Computed values

Task: estimate the PBEsol result for Ga3Al3AgSr [P4mm, no. 99] (-1% (100) biaxial strain).
Answer: volume 19.8 Å³/atom

Task: estimate the HSE06 result for TaLiO3 [R-3c, no. 167].
Answer: volume 10.6 Å³/atom
Experiment gives TaLiO3 (R3c) a volume of 10.56 Å³/atom (diffraction).

Q: What does HSEsol give for AlNiGe [F-43m, no. 216]?
A: The volume is 14.2 Å³/atom.

Q: What does PET-OMAD-S (machine-learned potential) give for In4HfSc [F-43m, no. 216]?
A: The volume is 22.0 Å³/atom.